orthorhombic VS (Cmcm); PET-OMat-S (machine-learned potential); average volume per atom 13.3 Å³/atom [experimental value: VS (P63/mmc): volume = 14.21 Å³/atom (diffraction)]
GaS, two-dimensional structure; GGA-PBEsol; valence band maximum below the vacuum level 6.26 eV
cubic Se (Pm-3m); LDA (VWN); density of states N(E) averaged over approximately EF ± 0.2 eV 0.482 states/eV per atom; mean Fermi velocity ⟨vF⟩ 16.37 10⁵ m/s
MgGeO2 (P4mm); LDA; average volume per atom 14.1 Å³/atom
rhombohedral Cu4Pt (R-3m), under biaxial strain of +1% in the (0001) plane; GGA-PBEsol; average volume per atom 12.5 Å³/atom
trigonal Al4Ga2NAs5 (P3m1); PET-OMat-S (machine-learned potential); lowest zone-center optical phonon frequency (negative if imaginary) 32.04 1/cm
orthorhombic Co4Cr3B7 (Cmcm); GGA-PBE; unit cell dimension a 2.935 Å; b 17.84 Å; cell length c 8.876 Å
monoclinic Co8Si3Ge (Pm), +1.5% biaxial strain parallel to (001), zero out-of-plane strain; GGA-PBE; density of states N(E) averaged over approximately EF ± 0.4 eV 0.985 states/eV per atom; spin polarisation near the Fermi level -20.33 %; largest single-site spin moment (m_max) 0.693 μB; E(ε) − E(0) 6.764 meV atom⁻¹; mean in-plane stress σ∥ (positive = tensile) 6.206 GPa
InAlP2 (P-4m2), +1% uniaxial strain along [110], other dimensions held; GGA-PBE; mean nearest-neighbour distance 2.451 Å; minimum distance from P to its nearest neighbors 2.414 Å; distance from P to its farthest first-shell neighbor 2.562 Å
rhombohedral PtNiF6 (R-3), under biaxial strain of +1.5% in the (0001) plane; LDA (remark: doubtful); hole effective mass mh* harmonically averaged over directions 4.643 m_0
simple cubic Sb; PET-MAD-S 1.6 (machine-learned potential); VRH shear modulus G 25.93 GPa; Young's modulus E in the Hill approximation 66.86 GPa; elastic stiffness c11 128.4 GPa; elastic stiffness c12 15.03 GPa; elastic stiffness c44 14.42 GPa [experimental value: Sb (R-3m): shear modulus = 19.8 GPa, Young's modulus = 80 GPa (293 K)]
orthorhombic CSi2 (Imma); r²SCAN; density of states N(E) averaged over approximately EF ± 0.2 eV 0.150 states/eV per atom
trigonal Si2GeSn (P3m1), under biaxial strain of +2.4% in the (10-10) plane; PET-MAD-S 1.6 (machine-learned potential); E(ε) − E(0) 12.12 meV atom⁻¹; mean in-plane stress σ∥ (positive = tensile) 3.179 GPa
tetragonal Al2Cu3Ni3 (P-4m2); PET-OMat-S (machine-learned potential); VRH shear modulus G 62.29 GPa; Young's modulus E in the Hill approximation 165.1 GPa; elastic stiffness c11 214.9 GPa; elastic stiffness c12 112.2 GPa; elastic stiffness c13 143.4 GPa; elastic stiffness c33 186.8 GPa
BiCl3, sheet; rSCAN; valence band maximum below the vacuum level 8.05 eV
cubic FeV3 (Fm-3m); GGA-PBEsol; lowest zone-center optical phonon frequency (negative if imaginary) 270.2 1/cm
hexagonal Nb5N6 (P63/mcm), under biaxial strain of -2% in the (11-20) plane; PET-MAD-S 1.6 (machine-learned potential); average volume per atom 10.8 Å³/atom [experimental value: unstrained Nb5N6 (P63/mcm): volume = 11.02 Å³/atom (diffraction)]
α-NaOH (Cmcm), starting from the Cmcm structure; r²SCAN; average volume per atom 10.3 Å³/atom [experimental value: NaOH (P21/m): volume = 10.98 Å³/atom (diffraction)]
tetragonal SnTiBa2O6 (P4/mmm), under 5 GPa pressure; r²SCAN; calculated energy band gap 2.31 eV
gamma-TiCu (P4/nmm), -1.5% uniaxial strain along [110]; GGA-PBEsol; average volume per atom 13.7 Å³/atom [experimental value: unstrained TiCu (P4/nmm): volume = 14.22 Å³/atom (diffraction)]
trigonal Mn2ScLuO6 (P-3m1); GGA-PBEsol; E_form -2.71 eV/atom
hexagonal SnCu (P6/mmm), under biaxial strain of +2.4% in the (0001) plane; SevenNet-0 (machine-learned potential); E(ε) − E(0) 6.165 meV atom⁻¹; mean in-plane stress σ∥ (positive = tensile) 1.945 GPa
trigonal Ni3FeSi2 (P-3m1); GGA-PBEsol; magnetic moment 0.15 μB per atom
Al2AsSb (P4/mmm); GGA-PBEsol; bulk modulus K 76 GPa